When LiBiCl4 [C2/m] is calculated with SevenNet-l3i5+D3(BJ) (machine-learned potential), the volume per atom is 25.5 A^3/atom.
When GaInO$_3$ [Cm, no. 8] is calculated with PET-OMAD-S (machine-learned potential), the volume per atom is 12.0 A^3/atom. When GaInO3 (P63/mmc) is measured, the volume is 11.42 Å³/atom (diffraction).
When MoN$_2$Nb [P-6m2, no. 187] (at 10 GPa) is calculated with DFT (PBEsol), the volume per atom is 9.9 A^3/atom.
When Cu$_7$Ni [C2/m, no. 12] (+2.4% biaxial strain in the (001) plane) is calculated with PET-OMat-S (machine-learned potential), the volume per atom is 12.0 A^3/atom.
We ran PET-OMAD-S+D3(BJ) (machine-learned potential) on Mg$_6$S$_2$Se$_3$Te [P3m1, no. 156] and found that its volume per atom is 25.1 A^3/atom.
We ran DFT (PBEsol) on Ge$_2$HfTi [Pmma, no. 51] (+3% biaxial strain in the (001) plane) and found that its volume per atom is 17.2 A^3/atom.
When yttrium(III) nitride [P6$_3$/mmc, no. 194] (started as NiAs type) is calculated with PET-MAD-S 1.6 (machine-learned potential), the volume per atom is 15.0 A^3/atom. As measured, YN (Fm-3m) has a volume of 14.50 Å³/atom (diffraction).
When AlGa$_3$O$_6$ [Cm, no. 8] (+1.5% uniaxial strain along [001]) is calculated with DFT (PBE), the volume per atom is 10.8 A^3/atom.
We ran r2SCAN meta-GGA on Co4GeSi3 [R3] (at 16 GPa) and found that its volume per atom is 10.3 A^3/atom.
We ran r2SCAN meta-GGA on B$_4$N$_3$P [Cm, no. 8] (-1.5% biaxial strain in the (001) plane) and found that its volume per atom is 7.2 A^3/atom.
We ran MACE-MPA-0 (machine-learned potential) on HfO$_8$Ta$_2$Ti [Immm, no. 71] and found that its volume per atom is 11.9 A^3/atom.
We ran DFT (PBE) on H$_2$HfZr [Pmm2, no. 25] and found that its volume per atom is 12.8 A^3/atom.
When Ge$_3$SiSn$_2$ [P3m1, no. 156] is calculated with r2SCAN meta-GGA, the volume per atom is 26.2 A^3/atom.
We ran DFT-LDA on CsCl-type LiPd (+2% biaxial strain in the (001) plane) and found that its volume per atom is 12.3 A^3/atom. As measured, unstrained LiPd (Pm-3m) has a volume of 13.19 Å³/atom (diffraction).
When columbite-type tin(IV) oxide (-2.25% uniaxial strain along [100]) is calculated with rigid-ion Morse (force field), the volume per atom is 11.8 A^3/atom. As measured, unstrained SnO2 (P42/mnm) has a volume of 11.91 Å³/atom (diffraction).
When indium monophosphide [P-6m2, no. 187] is calculated with RPBE, the volume per atom is 22.6 A^3/atom. Experimentally, InP (F-43m) has a volume of 25.41 Å³/atom (diffraction).
When Br$_3$In$_6$N [Fm-3m, no. 225] is calculated with PET-OMat-S (machine-learned potential), the volume per atom is 36.0 A^3/atom.
We ran r²SCAN+rVV10 on CdO$_2$Zn [P3m1, no. 156] and found that its volume per atom is 13.8 A^3/atom.
When BaHf$_2$O$_6$Sr [P4/mmm, no. 123] is calculated with PET-OMat-S (machine-learned potential), the volume per atom is 14.5 A^3/atom.
When CaGaLi [P-6m2, no. 187] is calculated with DFT (PBEsol), the volume per atom is 22.5 A^3/atom.
When Ba$_2$HfO$_6$Zr [Fm-3m, no. 225] is calculated with r2SCAN meta-GGA, the volume per atom is 14.7 A^3/atom.
When bismuth orthophosphate [Pbcn, no. 60] is calculated with PET-OMat-S (machine-learned potential), the volume per atom is 12.6 A^3/atom. Experimentally, BiPO4 (P21/m) has a volume of 13.44 Å³/atom (diffraction).
When MoN$_2$Si [P4/mmm, no. 123] is calculated with PET-OMAD-S (machine-learned potential), the volume per atom is 9.6 A^3/atom.
When In5BN6 [P3m1] is calculated with DFT (PBE), the volume per atom is 14.8 A^3/atom.
When InGaAlP3 [Imm2] is calculated with DFT (PBEsol), the volume per atom is 21.9 A^3/atom.
When Cd$_4$Hg$_3$SeTe$_6$ [Cm, no. 8] is calculated with PBE+D3, the volume per atom is 34.2 A^3/atom.
When HgZnGaP2 [P2/m] is calculated with DFT (PBE), the volume per atom is 19.5 A^3/atom.
When WC-type niobium(III) nitride [P-6m2, no. 187] is calculated with DFT (PBEsol), the volume per atom is 10.8 A^3/atom. When it is measured, the volume is 10.44 Å³/atom (diffraction).
When As$_3$In$_4$P [R3m, no. 160] (-2.4% uniaxial strain along [11-20]) is calculated with GFN1-xTB (tight binding), the volume per atom is 27.5 A^3/atom.
When Ir$_{11}$Ni [P-6m2, no. 187] (at 6 GPa) is calculated with DFT (PBE), the volume per atom is 14.1 A^3/atom.
We ran MACE-MPA-0 (machine-learned potential) on GeO$_8$Si$_2$Sn [C2, no. 5] (+3.6% biaxial strain in the (001) plane) and found that its volume per atom is 17.7 A^3/atom.
We ran r2SCAN meta-GGA on Ge$_4$Si [R-3m, no. 166] and found that its volume per atom is 22.2 A^3/atom.